DFT results

[HSE06] Ru4CoAl5 (P4/mmm), (110) face, 8.3 Å film (remark: doubtful: it includes the strain energy of another functional's geometry): surface energy per unit area = 2.51 J m-2
[MS-B86bl] In2AlGa3Te5Se (Cm) (remark: doubtful: it includes the strain energy of another functional's geometry): E_mix (ref. In2Ga4Te5Se and In2Al4Te5Se, both Cm) = 3.158 meV/atom
[r2SCAN] MoSiGe (P3_212) (remark: doubtful): extinction coefficient k at 589 nm = 2.669
[SevenNet-l3i5 (machine-learned potential)] Y2GaSi2 (P4/mbm), neutral Si on the Ga site, 30-atom cell, from the pure elements: formation enthalpy = 0.48 eV
[PBEsol] MgNi2O4 (C2/m), neutral interstitial F atom, 28-atom cell: maximum change in position of a host atom = 0.239 Å
[r2SCAN] SrMgGaGe2 (I-4m2), (100) face, 4.3 Å film: WF = 3.50 eV
[optB88-vdW] TiMnFe4 (F-43m), neutral vacancy on the Fe sublattice, 24-atom cell, from the pure elements (remark: doubtful: it includes the strain energy of another functional's geometry): formation enthalpy = 1.78 eV
[PBEsol] C15 ZrCr2 (Fd-3m), neutral Zr on the Cr site, 24-atom cell, Cr-rich: formation enthalpy = 1.42 eV
[r2SCAN] Mg2Pd3As2 (C2/m), (010) surface, 9.2 Å film: WF = 4.39 eV
[r2SCAN] VFe2Sn2Pb (Cmmm): V/N = 19.7 Å^3/atom
[PBEsol] TaMoSe4, Sb atom occupying a Se lattice site (next to 3 Ta) in a sheet, 1 in 24: WF = 5.24 eV
[PBEsol] NaCd4P3 (R-3m): formation energy from the elements = -0.15 eV atom⁻¹
[PBEsol] ZrTiGe2O8 (Cm), neutral vacancy on the Ge sublattice (6-fold site), 36-atom cell (remark: doubtful): highest spin magnetic moment among all atomic sites = 0.942 μ_B
[r2SCAN] CrIrNi (P2_1/m): unit cell dimension a = 4.454 Å, b lattice parameter = 4.168 Å, lattice parameter c = 4.470 Å, calculated density = 13.98 g/cm3, nearest-neighbor distance averaged over all atoms = 2.502 Å, lattice parameter β (conventional cell) = 119.9 °
[HSE06] cotunnite (plumbous chloride), (110) face, 5.4 Å film: calculated band-gap energy = 4.73 eV [expt.: PbCl2 (Pnma): band gap 4.86 eV (probably a direct gap, at an unstated temperature, from optical spectra, on microcrystals embedded in NaCl)]
[r²SCAN+D3(BJ)+SOC] Pt2S3Se (Cm), 2D sheet, 1 layer (remark: doubtful): electron affinity χ = 4.74 eV
[PBEsol] Ti2Sn (I4/mmm): V/N = 17.7 Å^3/atom [expt.: Ti2Sn (P63/mmc): volume 17.81 Å³/atom (diffraction)]
[HSE06] TiNi4Cu (F-43m), Hf substituting for Ti, 1 in 4: density of states within about 0.4 eV of the Fermi energy = 0.424 states/eV per atom
[HSE06] MnCo3Ni6 (P2_1/m) (remark: doubtful: the run may have ended in a false, metastable or unconverged electronic or spin state): net spin moment = 1.44 μ_B/atom
[HSE06] Ga7P2As2Sb3 (Cm), neutral Sb-on-P antisite (site 2 of 2), 28-atom cell, from the pure elements (remark: doubtful: it includes the strain energy of another functional's geometry): formation enthalpy = 0.57 eV
[HSE06@PBE] aluminium monotelluride (C2/m), 2D sheet, 2 layers: IP = 5.30 eV
[r2SCAN] Ge8SSe2Te5 (P1) (remark: doubtful: the cells may differ in a second way, such as a distortion that only some of them made, so their differences needn't come from the stated change): calculated widest gap in the density of states around EF = 0.519 eV
[HSE06] AuCu2Zn (Pmmm): density of states within about 0.4 eV of the Fermi energy = 0.233 states/eV per atom
[r²SCAN+SOC] MgAg3ZnGa (P2_1/m), (100) face, 14.8 Å film (remark: doubtful: it includes the strain energy of another functional's geometry): surface energy per unit area = 1.02 J m-2
[HSE06] Al7As5Sb2 (R3m), In atom occupying an Al lattice site (site 7 of 7), 1 in 21 (remark: doubtful): calculated widest gap in the density of states around EF = 1.168 eV
[r2SCAN] BaPtZn3 (I4mm), neutral vacancy on the Zn sublattice (4-fold site), 25-atom cell, from the pure elements: formation enthalpy = 0.68 eV
[HISS] Sr2Pb (Pnma), (001) face, 10.1 Å film: calculated minimum direct energy gap = 0.314 eV
[PBEsol] CuMnVO4 (Cmcm), Sn substituting for V, 1 in 4 (remark: not the ground state): M_tot per cell = 19 μ_B, highest spin magnetic moment among all atomic sites = 3.602 μ_B
[MS0] NbMo4 (I4/m), Zr atom occupying a Nb lattice site, 1 in 5: density of states within about 0.4 eV of the Fermi energy = 0.523 states/eV per atom
[r2SCAN] Co6PdPt3Ni6 (Fmm2): density of states within about 0.4 eV of the Fermi energy = 0.874 states/eV per atom, DOS spin polarization near EF = -69.47 %, highest spin magnetic moment among all atomic sites = 2.107 μ_B, E_mix (ref. Co3Pt2Ni3 and Co3Pd2Ni3, both Pmmm) = -0.368 meV/atom
[r2SCAN] Cd2Mg3ZnS6 (Pm) (remark: doubtful: it includes the strain energy of another functional's geometry): formation energy from the elements = -1.26 eV atom⁻¹
[PBEsol] Ni3Si (P63/mmc), Pt substituting for Ni, 1 in 18: density of states within about 0.4 eV of the Fermi energy = 0.778 states/eV per atom